Computed values

According to r2SCAN+rVV10, an atomically thin sheet of alpha-zirconium chloronitride (1 monolayer) has a computed smallest valence-to-conduction band gap at the same k-point of 2.257 eV. In experiments on bulk ZrNCl (R-3m), the smallest direct gap is 3.4 eV (at an unstated temperature, by optical absorption).
At the DFT-PBEsol level, the (110) facet of Sc3CoZn2 in P4/mmm, no. 123 (9.0 Å thick layer) shows a DOS within ~0.2 eV of E_F of 0.810 states/eV per atom.
At the DFT-PBEsol level, a neutral Zn interstitial in Zn3Al2Sn3N8 in Pm (32-atom cell, from the pure elements) shows an E_f of 0.65 eV.
At the SCAN+rVV10 level, the (010) surface of Ca2ZrO4 in Pbam (19.6 Å film) shows an ionization potential of 5.11 eV.
According to DFT-PBEsol, a neutral Au vacancy (VAu) (site 2 of 2) in MnAu2Ga in Pmmm, no. 47 (32 atoms per supercell) has a DOS within ~0.4 eV of E_F of 0.479 states/eV per atom, a cell spin magnetic moment of 0.032 μB and a maximum site-projected spin moment of 3.817 μB.
According to DFT (LDA), the (11-20) facet of CaCu2S2 in P-3m1, no. 164 (3.8 Å thick layer) has a conduction band minimum below the vacuum level of 3.05 eV.
At the DFT (LDA) level, the (110) surface of BeGeN2 in I-42d (7.4 Å film) shows a conduction band minimum below the vacuum level of 4.21 eV.
At the mTASK level, KPH in P1 shows a computed E_g of 4.72 eV.